Task: estimate the HSE06 result for the point defect In_Al (next to 3 P and 1 Si) in trigonal AlSiP [P3m1, #156] (1 in 18).
Answer: theoretical largest energy gap near the Fermi level 1.806 eV and theoretical energy gap between occupied and unoccupied states 1.806 eV

Q: What does HSE06 give for the point defect In_Tl in monoclinic TlSbP₂S₆ [P2₁, #4] (1 in 4)?
A: The theoretical largest energy gap near the Fermi level is 2.703 eV and the theoretical energy gap between occupied and unoccupied states is 2.703 eV.
In experiments on undoped TlSbP2S6 (P21), the band gap is 2.34 eV (powder, diffuse reflectance).

Task: estimate the DSH result for the point defect Sn_P in tetragonal PH₄I [P4/nmm, #129] (1 in 8).
Answer: theoretical largest energy gap near the Fermi level 4.920 eV, theoretical energy gap between occupied and unoccupied states 0.000 eV, total spin magnetic moment of the cell 1 μ_B and max. atomic spin moment m_s 0.094 μ_B

Task: estimate the HSE06 result for the point defect Ir_Pd in tetragonal Zr₂Pd₂InSb [I4̄2d, #122] (1 in 8) (remark: doubtful: the k-mesh, or the interpolation on it, may be too coarse).
Answer: theoretical largest energy gap near the Fermi level 0.646 eV

Q: What does LDA give for the neutral point defect Oᵢ in triclinic Y₃PO₃ [P1̄, #2] (28-atom cell)?
A: The theoretical largest energy gap near the Fermi level is 1.296 eV and the theoretical energy gap between occupied and unoccupied states is 1.296 eV.

Task: estimate the B3PW91 result for the point defect N_O in tetragonal palladium(II) oxide chloride (Pd₂OCl₂) [I4₁/amd, #141] (25% N).
Answer: theoretical largest energy gap near the Fermi level 1.455 eV, total spin magnetic moment of the cell 1 μ_B and max. atomic spin moment m_s 0.163 μ_B

Q: What does HSE06+D3(BJ) give for the neutral point defect V_Se (site 1 of 3) in monoclinic HfPt₄S₄Se₆ [C2/m, #12] (30-atom cell)?
A: The theoretical largest energy gap near the Fermi level is 0.458 eV and the theoretical energy gap between occupied and unoccupied states is 0.458 eV.

Task: estimate the HISS result for the point defect P_Sb in a sheet of SbBO₃ (1 in 6).
Answer: theoretical largest energy gap near the Fermi level 5.324 eV and theoretical energy gap between occupied and unoccupied states 5.324 eV